Calculated properties

Crystal & Symmetry & Case & Theory & Remark & Result & experiment \\
\hline
hcp Ru & P6$_3$/mmc, #194 & - & optB88-vdW & - & atomic volume 13.7 Å3/atom & volume = 13.55 Å³/atom (diffraction) \\
cubic Ni$_3$Li & Pm$\bar{3}$m, #221 & - & DFT (r2SCAN) & - & net spin moment 0.40 Bohr magnetons per atom & - \\
tetragonal LiPdCu$_6$ & P4/nmm, #129 & 2 + 2 superlattice & hybrid DFT (HSE06) & - & formation energy per atom -0.09 eV per atom & - \\
HfSc2Cu & P4/mmm & - & hybrid DFT (HSE06) & doubtful: it includes the strain energy of another functional's geometry & formation energy per atom -0.08 eV per atom & - \\
tetragonal KNaPo & P4/nmm, #129 & - & DFT (PBEsol) & - & median energy of optical transitions 4.026 eV & - \\
Ag₄Si₂TeSSe₄ & Cm, no. 8 & 1 + 1 superlattice & DFT (LDA) & - & harmonic mean of the directional hole effective masses 0.698 m_0 & - \\
rhombohedral InBiTe$_2$ & R$\bar{3}$m, #166 & - & r2SCAN+D3(BJ) & - & atomic volume 32.7 Å3/atom & - \\
orthorhombic TlF & Cmcm, #63 & - & rev-vdW-DF2 & - & computed electronic band gap 2.23 eV & - \\
cubic HfFeZn$_4$ & F$\bar{4}$3m, #216 & - & DFT (PBEsol) & doubtful & m$_e$* 2.43 m_0 & - \\
tetragonal MgZnSi & P4$_2$/mmc, #131 & 1 + 1 superlattice & DFT (r2SCAN) & - & average DOS within approximately ±0.4 eV of the Fermi level 0.166 states/eV per atom; Hill shear modulus 40.37 GPa; Hill-averaged Young's modulus 100.7 GPa; isotropic Poisson ratio (VRH) 0.247; aggregate compressional wave velocity V$_P$ 5.896 km s⁻¹; transverse elastic wave velocity in the polycrystal 3.420 km s⁻¹ & - \\
Sc2AuTl & P4/mmm & - & DFT (PBEsol) & - & formation energy per atom -0.60 eV per atom & - \\
MoAsP & Pmc21 & 1 + 1 superlattice & DFT (r2SCAN) & - & average DOS within approximately ±0.4 eV of the Fermi level 0.201 states/eV per atom & - \\